Computed values

Pd3Cu3Sn2 [Pmm2, orthorhombic], neutral Pd vacancy (VPd) (site 2 of 2), 32 atoms per supercell, pure elements as reference by HSE06 (remark: doubtful: it includes the strain energy of another functional's geometry) → defect formation energy 1.33 eV
Hf3PtS8, neutral Pt antisite on the Hf site (PtHf) (site 1 of 2) in a sheet, 36 atoms per supercell, pure elements as reference by vdW-DF2 (remark: doubtful: it includes the strain energy of another functional's geometry) → defect formation energy 4.26 eV
(010)-oriented Pt5PdGe2Si surface [Amm2, orthorhombic], thickness t = 5.7 Å by r2SCAN+D3(BJ) → work function 5.12 eV
MgZr6Sn [P-6m2] by PBEsol → density of states within about 0.4 eV of the Fermi level 0.894 states/eV per atom
orthorhombic PbCl2 by r2SCAN → volume 27.1 Å³/atom; vs measured: volume = 25.91 Å³/atom (diffraction)
CaMgAu4In2 [R-3m], (11-20) surface, 7.1 Å film by r2SCAN → surface energy 0.76 J/m2
Co2Ga2Ge [P-3m1, trigonal] by HISS+SOC → density of states within about 0.2 eV of the Fermi level 0.403 states/eV per atom
(001)-oriented ZnVO3 surface [Pnma, orthorhombic], thickness t = 5.0 Å by PBEsol → density of states within about 0.2 eV of the Fermi level 0.384 states/eV per atom, spin polarisation near the Fermi level 99.68 %, largest spin moment on one atom 0.741 μB